{"compound": "Mg2Hg2ZnTe5", "space_group": "R3m", "method": "HLE17", "mean electron effective mass [m_e]": 0.09}
{"compound": "KVOBr3Cl", "space_group": "P1", "system": "-0.75% biaxial strain in the (001) plane", "method": "DFT (r2SCAN)", "volume [Å³/atom]": 26.6}
{"compound": "YLuNbAsO8", "space_group": "I-4m2", "method": "LDA+U", "hole mass (harmonic mean over directions) [m_e]": 3.679}
{"compound": "YCuSn", "space_group": "P63mc", "method": "DFT (LDA)", "density of states within about 0.2 eV of the Fermi level [states/eV per atom]": 0.166}
{"compound": "TiW", "space_group": "Pmm2", "method": "MS-PBEl", "remark": "doubtful: the average over energy may be far from the value at the Fermi level itself, and can even change the other way", "density of states within about 0.2 eV of the Fermi level [states/eV per atom]": 0.801}
{"compound": "SnMgPb2Se4", "space_group": "#10", "system": "+1.5% uniaxial strain along [010]", "method": "DFT (PBEsol)", "energy relative to the unstrained cell [meV/atom]": 1.085, "uniaxial stress, positive in tension [GPa]": 0.898}
{"compound": "RhKS2", "space_group": "#164", "method": "PET-OMAD-S (machine-learned potential)", "bulk modulus [GPa]": 70}
{"compound": "CdZn5Te6", "space_group": "#157", "method": "DFT (PBEsol)", "volume [Å³/atom]": 28.9}
{"compound": "CdAgCsO2", "space_group": "#12", "method": "DFT (r2SCAN)", "volume [Å³/atom]": 21.4}
{"compound": "LuSbBr6", "space_group": "#5", "method": "HSE06+BSE", "remark": "doubtful", "binding energy of the lowest direct exciton [eV]": 0.792, "energy of the lowest bright exciton [eV]": 3.145, "refractive index at 589 nm with excitons": 2.362}
{"compound": "AgYS2", "space_group": "#5", "method": "EV93", "hole mass (harmonic mean over directions) [m_e]": 0.683}
{"compound": "TiHfAu", "space_group": "P4/nmm", "method": "SevenNet-0 (machine-learned potential)", "remark": "doubtful: it relaxed to a cell whose proportions differ from the given one's by over 8%", "volume [Å³/atom]": 18.9}
{"compound": "Bi2Ca2Ba", "space_group": "#164", "method": "PBEsol+D3(BJ)", "static dielectric constant": 14.8}
{"compound": "3R-WS2", "space_group": "R3m", "method": "HSE06+D3", "remark": "without LO-TO splitting", "highest zone-center phonon frequency [cm-1]": 457, "expt.": "WS2 (P63/mmc): highest zone-centre phonon = 438 cm⁻¹ (at 300 K, by infrared reflectance, on a pressed pellet)"}
{"compound": "InSnSb2", "space_group": "R-3m", "method": "AM05", "volume [Å³/atom]": 28.2}
{"compound": "Nb2HfCaB8", "space_group": "#71", "method": "DFT (r2SCAN)", "density [g/cm³]": 6.869, "mean distance to the nearest neighbour [Å]": 2.029, "lattice constant a [Å]": 3.108, "lattice constant b [Å]": 5.408, "lattice constant c [Å]": 14.12, "mean distance from the Hf site to its 18 nearest neighbours [Å]": 2.754}
{"compound": "Sn2PbSe2Te", "space_group": "#156", "method": "r²SCAN+SOC", "remark": "doubtful: the gap is so narrow that the bands may be crossed or inverted", "calculated smallest direct gap [eV]": 0.118}
{"compound": "CrO (chromium monoxide)", "space_group": "#131", "method": "hybrid DFT (HSE06)", "remark": "not the ground state; doubtful; without LO-TO splitting", "highest zone-center phonon frequency [cm-1]": 662}
{"compound": "CdKCsO2", "space_group": "#12", "method": "hybrid DFT (HSE06)", "calculated smallest direct gap [eV]": 2.124, "hole mass (harmonic mean over directions) [m_e]": 2.167}
{"compound": "Zn5MgTeSSe4", "space_group": "#8", "method": "MACE-MPA-0+D3(BJ) (machine-learned potential)", "shear modulus (Hill average) [GPa]": 21.59, "Young's modulus (Hill average) [GPa]": 57.71, "highest zone-centre vibration of the computed cell [cm⁻¹]": 346.6, "energy of mixing from MgZn5S2Se4 and MgZn5Te2Se4 in the Cm structure [meV/atom]": 18.28, "Poisson's ratio (Hill average)": 0.337, "longitudinal speed of sound in a polycrystal [km/s]": 4.263}
{"compound": "Al2NP", "space_group": "Pmn21", "system": "+1.5% biaxial strain in the (001) plane", "method": "DFT (PBEsol)", "energy relative to the unstrained cell [meV/atom]": 5.612, "mean in-plane stress, positive in tension [GPa]": 4.053}
{"compound": "GeCu2O4", "space_group": "Fddd", "system": "+2% biaxial strain in the (110) plane", "method": "AM05+U", "calculated band gap [eV]": 0.92}
{"compound": "Pt4SiGe", "space_group": "Imma", "method": "DFT (r2SCAN)", "lowest optical phonon at the zone centre (negative if imaginary) [cm⁻¹]": -58.89}
{"compound": "In2LaNaBr6", "space_group": "#146", "method": "DFT (PBEsol)", "hole mass (harmonic mean over directions) [m_e]": 2.606, "shear modulus (Hill average) [GPa]": 3.85, "Young's modulus (Hill average) [GPa]": 10.62, "elastic constant C11 [GPa]": 24.15, "elastic constant C12 [GPa]": 18.04}
{"compound": "CaSrBa2Se4", "space_group": "#10", "method": "hybrid DFT (HSE06)", "calculated band gap [eV]": 2.82}
{"compound": "Al3Cu2ZnZrSc2", "space_group": "#38", "method": "DFT (PBEsol)", "lowest optical phonon at the zone centre (negative if imaginary) [cm⁻¹]": 114.9, "electron-phonon coupling constant λ": 0.540, "electrons' mean free path at 300 K [nm]": 2.615}
{"compound": "PH2F3", "space_group": "#63", "method": "HSE06+D3", "remark": "doubtful: two programs disagree under rVV10", "lattice constant a [Å]": 5.767, "lattice constant b [Å]": 7.894}
{"compound": "CdMgSSe", "space_group": "#186", "method": "SCAN", "hole mass (harmonic mean over directions) [m_e]": 0.418}
{"compound": "SnHf2N MAX phase", "space_group": "#194", "method": "hybrid DFT (HSE06)", "formation energy [eV/atom]": -1.04}
{"compound": "InAl2P3", "space_group": "#182", "method": "GFN1-xTB (tight binding)", "highest zone-centre vibration of the computed cell [cm⁻¹]": 302.1, "energy of mixing from AlP and InP in the P63/mmc structure [meV/atom]": -191.3}
{"compound": "AlZrHf", "space_group": "#194", "method": "PET-OMat-S (machine-learned potential)", "volume [Å³/atom]": 20.3}
{"compound": "CdCs2Cl3I", "space_group": "#107", "method": "DFT (r2SCAN)", "remark": "doubtful: two programs disagree under PBEsol", "hole mass (harmonic mean over directions) [m_e]": 2.053}